First-principles data

Sn2Ge3C in P3m1, No. 156 | MACE-MPA-0 (machine-learned potential) (remark: without LO-TO splitting) | ω_max(Γ): 463 cm^-1
cubic double perovskite strontium aluminum tantalate | r2SCAN (remark: without LO-TO splitting) | ω_max(Γ): 870 cm^-1
SrIn2P2 in R-3m, on the lattice of CaIn2P2 | PET-OMat-S (machine-learned potential) (remark: without LO-TO splitting) | ω_max(Γ): 286 cm^-1
BaSiTeO6 in P-6c2 | PBEsol (remark: without LO-TO splitting) | ω_max(Γ): 789 cm^-1
ordered Mg0.6Zn0.4O in Immm, No. 71, under an applied pressure of 6 GPa | PBEsol (remark: without LO-TO splitting) | ω_max(Γ): 603 cm^-1
Sn6STe5 in P-3m1, -4.5% biaxial strain in the (10-10) plane | PBEsol (remark: doubtful: differences from other cells or methods may come from unequal k-meshes, smearings or other settings; without LO-TO splitting) | ω_max(Γ): 197 cm^-1
SiSe2 in Pa-3 | PBEsol (remark: without LO-TO splitting) | ω_max(Γ): 322 cm^-1 [experimental value: SiSe2 (bulk chain structure of edge-sharing tetrahedra, Ibam): highest zone-centre phonon 515 cm⁻¹ (Raman)]
Lu6As2PSb3 in C2/m | MACE-MPA-0 (machine-learned potential) (remark: without LO-TO splitting) | ω_max(Γ): 251 cm^-1
Ti3SbGa2N2 in P3m1, No. 156 | r2SCAN (remark: without LO-TO splitting) | ω_max(Γ): 592 cm^-1
GaAsSSe3 in P1, No. 1 | PBEsol (remark: without LO-TO splitting) | ω_max(Γ): 371 cm^-1
Cu3Sn2Pb in R32, No. 155, at the lattice parameters of Ir3Sn2Pb | r2SCAN (remark: without LO-TO splitting) | ω_max(Γ): 172 cm^-1
CsRbH2Cl4 in I422 | WC (remark: without LO-TO splitting) | ω_max(Γ): 1184 cm^-1